DFT results

cubic NbNiSi (space group F4̄3m) (at 6 GPa) was studied in DFT-LDA (remark: without LO-TO splitting), where its highest-frequency Γ mode without LO–TO splitting equals 331 cm^-1. orthorhombic ZrNb₃ (space group Cmmm) (biaxially strained by -2.4% in the (001) plane) was studied in PET-OMat-S (machine-learned potential), where its volume per atom equals 19.1 Å^3/atom. orthorhombic Co₂NiRuSi₈ (space group Pmm2) was studied in MACE-MPA-0 (machine-learned potential), where its volume per atom equals 13.6 Å^3/atom. tetragonal TiSnSe₄ (space group I4̄m2) was studied in GW (G₀W₀@PBE) (remark: doubtful: the step to a band edge, which was taken from another method's bands, may not hold here), where its computed band gap equals 0.65 eV. Within r2SCAN meta-GGA, tetragonal Ca₂LaCP (space group P4mm) (biaxially strained by -1.5% in the (001) plane) is found to have a strain along the (001) plane normal of 1.589 %. Within PBEsol0, trigonal ordered SnS₁.₂₅Se₀.₇₅ (space group P3m1) (biaxially strained by -1.5% in the (0001) plane) is found to have a computed min. direct gap of 2.028 eV. In experiments on unstrained SnS1.25Se0.75 (alloy, P-3m1), the optical gap is 1.71 eV (300 K, piezoreflectance). Within MACE-MPA-0 (machine-learned potential), rhombohedral ordered Ga₀.₄Al₀.₆P₀.₆As₀.₄ (space group R3m) (+2.25% axial strain along [0001] at fixed cross-section) is found to have an E(ε) − E(0) of 5.229 meV per atom and a longitudinal stress in uniaxial tension (+) or compression (−) of 3.364 GPa. Within GGA-PBE, In3Na5O4 (space group Cmmm) is found to have a calculated density of 4.073 g/cm³, an average nearest-neighbor distance ⟨dNN⟩ of 2.283 Å, an a of 6.845 Å, a b-axis lattice constant of 9.022 Å, a cell parameter along the c axis of 6.911 Å and a mean Na-site bond distance (CN = 2) of 2.417 Å.